First-principles data

Within r2SCAN, LiRhTaTl (space group F-43m) is found to have a mean electron mass of 2.92 m_e.
InMn2Rh3 (space group P4/mmm) was studied in LAK, where its reflectance at 589 nm equals 51.71 %, its extinction coefficient at 589 nm equals 2.967, its refractive index at 193 nm equals 1.170 and its extinction coefficient at 193 nm equals 1.929.
Within M05-2X, Li2EuGeS4 (space group I-42m) (-0.75% biaxial strain in the (100) plane) is found to have a largest spin moment on one atom of 6.869 μB.
Within bond-order (force field), zinc telluride (space group P6_3mc) (input structure: variant 2 in space group P63mc) is found to have an energy relative to the P63mc (form 1) structure of 0.040 meV/atom.
Within r2SCAN, ordered PbSe0.8Te0.2 (space group Immm) is found to have a volume of 30.6 Å³/atom.
Mo3S4 (space group R-3) (uniaxial strain ε = -0.75% along [1-100]) was studied in BEEF-vdW, where its calculated band gap equals 0.00 eV. When unstrained Mo3S4 (Mo6PbS8 type, R-3) is measured, the band gap is 0 eV (a metal, no gap).
molybdenum diphosphide (space group C2/m) (uniaxial strain ε = +2.4% along [001]) was studied in HSE06, where its calculated band gap equals 0.00 eV. When unstrained MoP2 (orthorhombic Cmc21) is measured, the band gap is 0 eV (metallic, no gap).
Within r2SCAN, MnAu2 (space group I4/mmm) is found to have a volume of 16.7 Å³/atom.
Within HSE06, K2ScInO4 (space group P-6m2) (+2% biaxial strain in the (0001) plane) (remark: doubtful) is found to have a hole mass (harmonic mean over directions) of 1.261 m_e.
Within PET-MAD-S 1.6 (machine-learned potential), NbO8TaY2 (space group Pnc2) (under 12 GPa) is found to have a volume of 12.0 Å³/atom.
CoH6K2Mg (space group P-3m1) was studied in HSE06, where its density of states within about 0.2 eV of the Fermi level equals 0.241 states/eV per atom.
Within r2SCAN, Cd3HgTe8Zn4 (space group R3m) is found to have a volume of 31.9 Å³/atom.
1T-platinum(IV) sulfide was studied in LDA (remark: doubtful: it relaxed to a cell whose proportions differ from the given one's by over 8%), where its volume equals 16.6 Å³/atom. Experimentally, it has a volume of 18.26 Å³/atom (diffraction).
Within OFR2, Ba2OSc2Sn2 (space group I4/mmm) (lattice fixed to that of Ba2Y2Sn2O) is found to have a reflectance at 589 nm of 40.06 %, a refractive index at 589 nm of 3.078, an extinction coefficient at 589 nm of 1.977, a refractive index at 193 nm of 1.036 and an extinction coefficient at 193 nm of 1.325.
H3Se2 (space group P1) (at 1 GPa) was studied in HSE06+D3 (remark: doubtful), where its hole mass (harmonic mean over directions) equals 1.184 m_e.
CrO12W3 (space group I4mm) was studied in EV93, where its reflectance at 589 nm equals 26.86 %, its refractive index at 589 nm equals 2.736, its refractive index at 193 nm equals 1.020 and its extinction coefficient at 193 nm equals 1.480.
Ba2Sr2SnGeS8 (space group Pm) was studied in PET-OMAD-S+D3(BJ) (machine-learned potential), where its energy of formation equals -1.60 eV/atom.
C4H10N2O4 (space group P2_12_12_1) (biaxially strained by -1.5% in the (001) plane) was studied in HSE06+D3, where its lattice constant a equals 5.515 Å, its lattice constant b equals 9.383 Å, its lattice constant c equals 11.88 Å, its density equals 1.622 g/cm³, its mean distance to the nearest neighbour equals 1.092 Å and its shortest distance from H to its first shell of neighbours equals 0.976 Å. Experimentally, C4H10N2O4 (P212121) has a = 5.593, b = 9.827, c = 11.808 Å (diffraction, on the paper's own axes).
ordered Cs1.5Rb0.5Se (space group I-42d) was studied in PBEsol (remark: doubtful), where its hole mass (harmonic mean over directions) equals 2.293 m_e.
MgCdS2 (space group Pmc21) was studied in HSE06+BSE, where its refractive index at 589 nm with excitons equals 2.458.
AsBi2Te (space group R-3m) was studied in PET-OMat-S (machine-learned potential) (remark: without LO-TO splitting), where its top optical phonon equals 131 cm-1.
Ca2NiN2 (space group C2/m) was studied in HSE06 (remark: doubtful), where its calculated band gap equals 0.66 eV.
NbO6Ti2 (space group P312) was studied in HLE17 (remark: doubtful: the cells may be in different spin or electronic states, so their differences needn't come from the stated change), where its density of states within about 0.2 eV of the Fermi level equals 0.757 states/eV per atom.
CGeSi4Sn2 (space group P1) (Cm site ordering, fraction of unlike pairs = 100%) was studied in LAK, where its calculated band gap equals 0.00 eV.